crystal & space group & system & functional & remark & result & lab value \\
\hline
Pb$_{7}$S$_{3}$SeTe$_{3}$ & Cm & neutral lead-site vacancy (V$_\text{Pb}$) (site 6 of 7), supercell of 42 atoms & LDA & - & calculated maximum gap around the Fermi energy 0.730 eV; calculated ε(lowest unoccupied) − ε(highest occupied) 0.000 eV & - \\
orthorhombic perovskite KNbO$_{3}$ & - & neutral oxygen interstitial (O$_\text{i}$), supercell of 30 atoms & r²SCANh & - & calculated maximum gap around the Fermi energy 3.008 eV; calculated ε(lowest unoccupied) − ε(highest occupied) 3.008 eV & - \\
tetragonal PtS & - & - & RS-DDH & - & calculated maximum gap around the Fermi energy 1.216 eV; calculated ε(lowest unoccupied) − ε(highest occupied) 1.216 eV & band gap 0.64 eV (thermal gap) \\
Ba$_{3}$LaRu$_{2}$O$_{9}$ & P6$_{3}$/mmc & sulfur-for-oxygen substitution (S$_\text{O}$) (6-fold site), site fraction 1/18 & PBEsol0 & doubtful: the cell isn't fully relaxed & calculated maximum gap around the Fermi energy 1.232 eV; calculated ε(lowest unoccupied) − ε(highest occupied) 1.232 eV; total spin magnetic moment of the cell 6 μ_B; largest on-site spin moment 0.890 μ_B & - \\
orthorhombic BiCrO$_{3}$ & - & silicon-for-bismuth substitution (Si$_\text{Bi}$), site fraction 1/8 & DD-r²SCANH & not the ground state & calculated maximum gap around the Fermi energy 1.310 eV; calculated ε(lowest unoccupied) − ε(highest occupied) 1.310 eV; total spin magnetic moment of the cell 23 μ_B; largest on-site spin moment 2.550 μ_B & undoped BiCrO3 (monoclinic distorted perovskite, C2/c): band gap 1.4 eV (powder, soft X-ray emission and absorption) \\
MgC$_{2}$ & P4$_{2}$/mnm & bismuth-for-magnesium substitution (Bi$_\text{Mg}$), site fraction 1/16 & HSE06 & - & calculated maximum gap around the Fermi energy 2.621 eV; calculated ε(lowest unoccupied) − ε(highest occupied) 0.000 eV & - \\
In$_{2}$GaAl$_{3}$As$_{6}$ & P31m & - & OFR2 & - & calculated maximum gap around the Fermi energy 0.941 eV; calculated ε(lowest unoccupied) − ε(highest occupied) 0.941 eV & - \\
Ta2O5 & Pmmn & - & PBE0 & - & calculated maximum gap around the Fermi energy 4.570 eV; calculated ε(lowest unoccupied) − ε(highest occupied) 4.570 eV & Ta2O5 (phase not stated): band gap 4.2 eV (300 K) \\
orthorhombic BaSi$_{2}$ & - & gold-for-silicon substitution (Au$_\text{Si}$) (site 1 of 3), site fraction 1/32 & EV93 & - & calculated maximum gap around the Fermi energy 0.372 eV; calculated ε(lowest unoccupied) − ε(highest occupied) 0.372 eV & undoped BaSi2 (orthorhombic, BaSi2 type, Pnma): band gap 1.3 eV (300 K, indirect; one of two listed values) \\
Y6ScAlN8 & R-3m & neutral Cu interstitial, 48-atom cell & HSE06 & - & calculated maximum gap around the Fermi energy 1.122 eV; calculated ε(lowest unoccupied) − ε(highest occupied) 0.000 eV & - \\
KH8N3 & C2221 & O substituting for N (3-fold site), 1 in 18 & PBEsol & - & calculated maximum gap around the Fermi energy 2.008 eV; calculated ε(lowest unoccupied) − ε(highest occupied) 0.000 eV & - \\
KLuO$_{2}$ & R$\bar{3}$m & neutral antisite lutetium on the potassium sublattice (Lu$_\text{K}$), supercell of 28 atoms & DD-r²SCANH & - & calculated maximum gap around the Fermi energy 4.111 eV; calculated ε(lowest unoccupied) − ε(highest occupied) 0.000 eV; total spin magnetic moment of the cell 2 μ_B; largest on-site spin moment 0.555 μ_B & - \\
MgZn$_{2}$O$_{3}$ & Amm2 & copper-for-zinc substitution (Cu$_\text{Zn}$) (site 3 of 4), site fraction 1/8 & MS0 & - & calculated maximum gap around the Fermi energy 1.310 eV; calculated ε(lowest unoccupied) − ε(highest occupied) 1.310 eV & MgZn2O3 (alloy, P63mc): band gap 3.99 eV (film, optical transmission) \\
ZrW$_{2}$O$_{8}$ & Pmn2$_{1}$ & - & SCAN0 & - & calculated maximum gap around the Fermi energy 6.109 eV; calculated ε(lowest unoccupied) − ε(highest occupied) 6.109 eV & ZrW2O8 (P213): band gap 4.0 eV (powder) \\
Cd$_{2}$Hg$_{5}$Te$_{7}$ & I$\bar{4}$m2 & neutral mercury-site vacancy (V$_\text{Hg}$) (site 3 of 3), supercell of 28 atoms & HISS & doubtful: the moment doesn't fit the electron count, so bands are partly filled on this k-mesh & calculated maximum gap around the Fermi energy 0.558 eV; calculated ε(lowest unoccupied) − ε(highest occupied) 0.000 eV; total spin magnetic moment of the cell 0.760 μ_B; largest on-site spin moment 0.136 μ_B & - \\
CsTiO$_{6}$I & P312 & neutral interstitial argon (Ar$_\text{i}$), supercell of 27 atoms & r²SCAN+D3(BJ)-ATM & - & calculated maximum gap around the Fermi energy 2.507 eV; calculated ε(lowest unoccupied) − ε(highest occupied) 2.507 eV & - \\
HgGaTeI & - & neutral antisite mercury on the iodine sublattice (Hg$_\text{I}$) in a sheet, supercell of 36 atoms & BLYP & - & calculated maximum gap around the Fermi energy 0.982 eV; calculated ε(lowest unoccupied) − ε(highest occupied) 0.000 eV & - \\
CuGaSnSe4 & I-4 & Zn substituting for Ga, 1 in 5 & HSE06 & - & calculated maximum gap around the Fermi energy 1.502 eV; calculated ε(lowest unoccupied) − ε(highest occupied) 0.000 eV & undoped CuGaSnSe4 (tetragonal): band gap 1.42 eV \\
BaTeI & C2/m & - & HSE12 & - & calculated maximum gap around the Fermi energy 2.019 eV; calculated ε(lowest unoccupied) − ε(highest occupied) 2.019 eV & - \\
Ba$_{3}$SSe$_{2}$ & P$\bar{3}$m1 & - & PBEsol+D3(BJ) & - & calculated maximum gap around the Fermi energy 2.061 eV; calculated ε(lowest unoccupied) − ε(highest occupied) 2.061 eV & - \\
Sn$_{2}$Bi$_{10}$Se$_{9}$O$_{12}$ & P1 & near pair & PBE0-1/3 & - & calculated maximum gap around the Fermi energy 2.961 eV; calculated ε(lowest unoccupied) − ε(highest occupied) 2.961 eV & - \\
Au$_{3}$NbTe$_{4}$ & P$\bar{4}$3m & - & HSE06 & - & calculated maximum gap around the Fermi energy 1.609 eV; calculated ε(lowest unoccupied) − ε(highest occupied) 1.609 eV & - \\
Mo$_{3}$S$_{3}$Se$_{2}$Te & P1 & neutral sulfur-site vacancy (V$_\text{S}$) (site 2 of 3), supercell of 36 atoms & HISS & - & calculated maximum gap around the Fermi energy 0.971 eV; calculated ε(lowest unoccupied) − ε(highest occupied) 0.971 eV & - \\
Al$_{7}$P$_{2}$AsSb$_{4}$ & R3m & - & HSE06 & - & calculated maximum gap around the Fermi energy 1.062 eV; calculated ε(lowest unoccupied) − ε(highest occupied) 1.062 eV & - \\